{"formula": "Zn3CdBi2P2N8", "sg": "P1", "case": "on the lattice of Zn3CdIn2P2N8", "xc": "r2SCAN+SOC", "theoretical lowest direct band-gap energy E_dir [eV]": 1.485}
{"formula": "BeCd2Zn5Te8", "sg": "R3m", "xc": "OFR2", "theoretical lowest direct band-gap energy E_dir [eV]": 1.125}
{"formula": "ordered AgIn0.5Al0.5Se2", "sg": "I-4", "xc": "DFT-PBEsol", "theoretical lowest direct band-gap energy E_dir [eV]": 0.444}
{"formula": "CdGaAsS", "sg": "R3m", "case": "+2% biaxial strain in the (0001) plane", "xc": "GW (G0W0@HSE06)", "theoretical lowest direct band-gap energy E_dir [eV]": 1.625}
{"formula": "ordered PbCdS1.5Te0.5", "sg": "Pm", "xc": "HISS", "theoretical lowest direct band-gap energy E_dir [eV]": 2.296}
{"formula": "Ta2O5", "sg": "Cmmm", "case": "+1% biaxial strain in the (001) plane", "xc": "B3PW91", "theoretical lowest direct band-gap energy E_dir [eV]": 4.465, "measured": "unstrained Ta2O5 (Amm2): band gap = 4.0 eV (powder, diffuse reflectance)"}
{"formula": "GeGa2O4", "sg": "Ama2", "case": "+2% biaxial strain in the (010) plane, other dimensions held", "xc": "DFT-HSE06", "theoretical lowest direct band-gap energy E_dir [eV]": 4.651}
{"formula": "hexagonal GeO2", "case": "-3% biaxial strain in the (0001) plane", "xc": "DD-RSH-CAM", "theoretical lowest direct band-gap energy E_dir [eV]": 7.902, "measured": "unstrained GeO2 (hexagonal, quartz type, P3121): band gap = 6.6 eV"}
{"formula": "Na2CaGeCl6", "sg": "R3", "case": "-0.75% biaxial strain in the (0001) plane", "xc": "WC", "theoretical lowest direct band-gap energy E_dir [eV]": 4.044}
{"formula": "GeS2", "sg": "I-42d", "case": "+2.4% biaxial strain in the (110) plane, other dimensions held", "xc": "DFT-r2SCAN", "theoretical lowest direct band-gap energy E_dir [eV]": 3.078}
{"formula": "Mg3BN3", "sg": "P6_3/mmc", "case": "+3% uniaxial strain along [1-100]", "xc": "SCAN0", "theoretical lowest direct band-gap energy E_dir [eV]": 3.158}
{"formula": "CaAs2", "sg": "P2_1/m", "xc": "HSEsol", "remark": "doubtful: the k-points may have missed a band edge, or a crossing of bands", "theoretical lowest direct band-gap energy E_dir [eV]": 0.172}
{"formula": "SrTa2O6", "sg": "P4/mmm", "xc": "DFT-HSE06", "theoretical lowest direct band-gap energy E_dir [eV]": 4.248, "measured": "SrTa2O6 (orthorhombic, Pnma): band gap = 4.4 eV"}
{"formula": "LaYCu2Se4", "sg": "P-3m1", "xc": "DFT (LDA)", "theoretical lowest direct band-gap energy E_dir [eV]": 1.795}
{"formula": "FrScSe2", "sg": "P63/mmc", "xc": "DFT-PBEsol", "theoretical lowest direct band-gap energy E_dir [eV]": 1.638}
{"formula": "Lu2Hf2O5Se2", "sg": "I4/mmm", "xc": "DFT-PBEsol", "theoretical lowest direct band-gap energy E_dir [eV]": 1.907}